First-principles data

HSE06+D3(BJ) gives delafossite silver indium oxide a calculated widest gap near the Fermi level of 1.665 eV and a calculated gap between filled and empty levels of 1.665 eV. Experiment gives AgInO2 (R-3m) a band gap of 2.1 eV (3-layer polytype, powder, diffuse reflectance).